First-principles data

When Ra3Sr2CaSe3Te3 in Cm is calculated with N12 (remark: doubtful: it includes the strain energy of another functional's geometry), the formation energy per atom is -1.6 eV/atom.
When monoclinic Hg2 S1 Se1 Sn2 Te2 in Pm is calculated with r²SCAN+rVV10, the formation energy per atom is -0.2 eV/atom.
We ran PBEsol on Cs2TaOBrF4 in I4mm and found that its formation energy per atom is -2.8 eV/atom.
When tetragonal B1 Pt1 Rh2 Y1 in P4/mmm is calculated with PBEsol, the formation energy per atom is -0.8 eV/atom.
When MgWSe4 in C2/c is calculated with optB88-vdW (remark: doubtful: it includes the strain energy of another functional's geometry), the formation energy per atom is -0.5 eV/atom.
When InAl3P3As in P3m1 is calculated with HSE06, the formation energy per atom is -0.6 eV/atom.
We ran HSE06 on rhombohedral B2 Ba1 O6 Zr1 in R3̄ and found that its formation energy per atom is -3.1 eV/atom.
When tetragonal Ag3 Au1 In2 Y6 in I4mm is calculated with r2SCAN, the formation energy per atom is -0.5 eV/atom.
When tetragonal Ge1 Mn1 Sr1 in P4/nmm is calculated with PBEsol, the formation energy per atom is -0.3 eV/atom.
We ran HSE06 on hexagonal Ba1 Sn1 Te1 in P6̄m2 (remark: doubtful: it includes the strain energy of another functional's geometry) and found that its formation energy per atom is -0.8 eV/atom.
We ran PBEsol on monoclinic Cd1 Cl6 V2 in C2/m (remark: not the ground state; doubtful: it includes the strain energy of another functional's geometry) and found that its formation energy per atom is -1.2 eV/atom.
When tetragonal S2 Se1 Zn3 in P4̄m2 is calculated with r2SCAN, the formation energy per atom is -0.9 eV/atom.
When rhombohedral Bi1 Cs1 Se1 Te1 in R3m is calculated with r²SCAN+D3(BJ), the formation energy per atom is -0.8 eV/atom.
We ran BEEF-vdW on monoclinic Ga1 O4 Ta1 in C2/m and found that its formation energy per atom is -2.5 eV/atom.
We ran PBEsol on monoclinic C1 N1 Nb1 Zr1 in P2₁/m and found that its formation energy per atom is -1.2 eV/atom.
When orthorhombic Co6 Ga3 Nb1 Ta2 in Immm is calculated with HSE06, the formation energy per atom is -0.4 eV/atom.
When orthorhombic ordered W₀.₅Mo₀.₅N in Amm2 is calculated with HSE06 (remark: doubtful: it includes the strain energy of another functional's geometry), the formation energy per atom is -0.2 eV/atom.
We ran PBEsol+D3 on trigonal Cl6 K1 Mg1 Sb1 in P312 and found that its formation energy per atom is -1.6 eV/atom.
We ran AM05 on half-Heusler ZrPdGe in F-43m and found that its formation energy per atom is -0.8 eV/atom.
When triclinic O8 W3 Zr1 in P1 is calculated with r2SCAN, the formation energy per atom is -2.2 eV/atom.
We ran r2SCAN on tetragonal Ag1 Bi1 Sr1 in I4₁md and found that its formation energy per atom is -0.6 eV/atom.
Measurements on RhAl (Pm-3m) find a formation enthalpy of -1.102 eV/atom (powder, direct synthesis calorimetry). We ran MS-PBEl on B2 RhAl and found that its formation energy per atom is -1.2 eV/atom.
When In2VAsO8 in Amm2 is calculated with r²SCAN+rVV10 (remark: doubtful: it includes the strain energy of another functional's geometry), the formation energy per atom is -2.0 eV/atom.
In the lab, Be1 S1 (F-43m) shows a formation enthalpy of -55.8 kcal/mol (298 K). When tetragonal Be1 S1 in P4₂/mnm is calculated with rVV10, the formation energy per atom is -1.2 eV/atom.